{"formula": "HfAl2BaO6", "sg": "P4/mmm", "xc": "MACE-MPA-0 (machine-learned potential)", "remark": "without LO-TO splitting", "highest optical phonon frequency at Γ [cm⁻¹]": 842}
{"formula": "silicon-II", "case": "+2.4% uniaxial strain along [110], other dimensions held", "xc": "DFT (PBEsol)", "remark": "without LO-TO splitting", "highest optical phonon frequency at Γ [cm⁻¹]": 320, "experimental value": "unstrained Si (Fd-3m): highest zone-centre phonon = 523 cm⁻¹ (298 K, Raman scattering)"}
{"formula": "t-hafnia", "xc": "r2SCAN meta-GGA", "remark": "without LO-TO splitting", "highest optical phonon frequency at Γ [cm⁻¹]": 688, "experimental value": "HfO2 (P21/c): highest zone-centre phonon = 773 cm⁻¹ (Raman scattering)"}
{"formula": "CeO (cerium monoxide)", "sg": "Fm-3m", "case": "-1.5% biaxial strain in the (111) plane, other dimensions held", "xc": "SevenNet-0 (machine-learned potential)", "remark": "without LO-TO splitting", "highest optical phonon frequency at Γ [cm⁻¹]": 288}
{"formula": "BiNaSe2", "sg": "P4/mmm", "xc": "PET-OMat-S (machine-learned potential)", "remark": "without LO-TO splitting", "highest optical phonon frequency at Γ [cm⁻¹]": 202}
{"formula": "Ni5Pt3Si4", "sg": "P3m1", "xc": "PET-OMat-S (machine-learned potential)", "remark": "without LO-TO splitting", "highest optical phonon frequency at Γ [cm⁻¹]": 374}
{"formula": "AlScN2", "sg": "R-3m", "case": "+2% biaxial strain in the (11-20) plane, other dimensions held", "xc": "PET-OMat-S (machine-learned potential)", "remark": "without LO-TO splitting", "highest optical phonon frequency at Γ [cm⁻¹]": 638}
{"formula": "Y2ScAlN4", "sg": "R3m", "xc": "PET-MAD-S 1.6 (machine-learned potential)", "remark": "without LO-TO splitting", "highest optical phonon frequency at Γ [cm⁻¹]": 658}
{"formula": "L12 NiPt3", "sg": "Pm-3m", "xc": "DFT-LDA", "remark": "without LO-TO splitting", "highest optical phonon frequency at Γ [cm⁻¹]": 218}
{"formula": "cubic SrF2", "sg": "Fm-3m", "case": "-1% biaxial strain in the (110) plane", "xc": "PBE+D3(BJ)+SOC", "remark": "without LO-TO splitting", "highest optical phonon frequency at Γ [cm⁻¹]": 304, "experimental value": "unstrained SrF2 (fluorite, Fm-3m): highest zone-centre phonon = 383 cm⁻¹ (300 K)"}
{"formula": "B2 RhAl", "sg": "Pm-3m", "case": "at 12 GPa", "xc": "rSCAN", "remark": "without LO-TO splitting", "highest optical phonon frequency at Γ [cm⁻¹]": 311}
{"formula": "cubic barium zirconate", "sg": "Pm-3m", "case": "+2.4% uniaxial strain along [111]", "xc": "DFT-LDA", "remark": "without LO-TO splitting", "highest optical phonon frequency at Γ [cm⁻¹]": 520, "experimental value": "unstrained BaZrO3 (cubic perovskite, Pm-3m): highest zone-centre phonon = 516 cm⁻¹ (single crystal, infrared reflectivity with Kramers-Kronig analysis)"}
{"formula": "CdIn2HfO6", "sg": "P-6m2", "xc": "SevenNet-l3i5 (machine-learned potential)", "remark": "without LO-TO splitting", "highest optical phonon frequency at Γ [cm⁻¹]": 670}
{"formula": "CsKCdSe2", "sg": "P-4m2", "xc": "r2SCAN meta-GGA", "remark": "without LO-TO splitting", "highest optical phonon frequency at Γ [cm⁻¹]": 142}
{"formula": "fluorite-type CuAl2", "sg": "Fm-3m", "xc": "DFT (PBEsol)", "remark": "without LO-TO splitting", "highest optical phonon frequency at Γ [cm⁻¹]": 286}
{"formula": "Zr2ThO6", "sg": "C2/m", "xc": "DFT (PBEsol)", "remark": "without LO-TO splitting", "highest optical phonon frequency at Γ [cm⁻¹]": 711}
{"formula": "Ni9PtRu2", "sg": "P4/mmm", "xc": "PET-OMat-S (machine-learned potential)", "remark": "without LO-TO splitting", "highest optical phonon frequency at Γ [cm⁻¹]": 256}
{"formula": "B2 RuTa", "xc": "DFT (PBE)", "remark": "without LO-TO splitting", "highest optical phonon frequency at Γ [cm⁻¹]": 138}
{"formula": "monoclinic KO3Cl", "case": "+2.25% shear strain between [100] and [010]", "xc": "DFT (PBEsol)", "remark": "without LO-TO splitting", "highest optical phonon frequency at Γ [cm⁻¹]": 937, "experimental value": "unstrained KO3Cl (P21/m): highest zone-centre phonon = 982 cm⁻¹ (Raman)"}
{"formula": "Ni5PtFe2", "sg": "Cmmm", "xc": "MACE-MPA-0 (machine-learned potential)", "remark": "without LO-TO splitting", "highest optical phonon frequency at Γ [cm⁻¹]": 257}
{"formula": "zinc blende SiGe", "case": "at 3 GPa", "xc": "Tersoff (force field)", "remark": "without LO-TO splitting", "highest optical phonon frequency at Γ [cm⁻¹]": 466, "experimental value": "Si0.5Ge0.5 (diamond-type random alloy, Fd-3m): highest zone-centre phonon = 490 cm⁻¹ (film, 300 K, Raman scattering)"}
{"formula": "cubic perovskite CsCaCl3", "sg": "Pm-3m", "case": "-3% biaxial strain in the (110) plane", "xc": "DFT-LDA", "remark": "without LO-TO splitting", "highest optical phonon frequency at Γ [cm⁻¹]": 369}
{"formula": "YAl3", "sg": "Fm-3m", "xc": "DFT (PBEsol)", "remark": "without LO-TO splitting", "highest optical phonon frequency at Γ [cm⁻¹]": 256}
{"formula": "L10-ordered GaMn", "xc": "DFT (PBEsol)", "remark": "without LO-TO splitting", "highest optical phonon frequency at Γ [cm⁻¹]": 273}
{"formula": "Zn4TeSe2S", "sg": "P-42m", "xc": "PET-OMat-S+D3(BJ) (machine-learned potential)", "remark": "without LO-TO splitting", "highest optical phonon frequency at Γ [cm⁻¹]": 275}
{"formula": "WSSe", "case": "2D form, -2% biaxial strain in its plane", "xc": "GFN1-xTB (tight binding)", "remark": "without LO-TO splitting", "highest optical phonon frequency at Γ [cm⁻¹]": 432}
{"formula": "CdMgSSe", "sg": "P3m1", "case": "-0.8% biaxial strain in the (10-10) plane", "xc": "DFT (PBE)", "remark": "without LO-TO splitting", "highest optical phonon frequency at Γ [cm⁻¹]": 297}
{"formula": "rock salt hafnium nitride", "xc": "MS2", "remark": "without LO-TO splitting", "highest optical phonon frequency at Γ [cm⁻¹]": 510}
{"formula": "Tl2ClI", "case": "sheet", "xc": "DFT (PBE)", "remark": "without LO-TO splitting", "highest optical phonon frequency at Γ [cm⁻¹]": 138}
{"formula": "rutile-type tantalum dioxide", "xc": "SevenNet-0 (machine-learned potential)", "remark": "without LO-TO splitting", "highest optical phonon frequency at Γ [cm⁻¹]": 606}
{"formula": "chalcopyrite copper indium diselenide", "sg": "I-42d", "case": "at 1 GPa", "xc": "DFT-LDA", "remark": "without LO-TO splitting", "highest optical phonon frequency at Γ [cm⁻¹]": 226, "experimental value": "CuInSe2 (I-42d) at ambient pressure: highest zone-centre phonon = 212 cm⁻¹ (unpolarised far-infrared reflectivity)"}
{"formula": "PtIr", "sg": "R-3m", "case": "+3% biaxial strain in the (10-10) plane, other dimensions held", "xc": "DFT (PBEsol)", "remark": "without LO-TO splitting", "highest optical phonon frequency at Γ [cm⁻¹]": 166}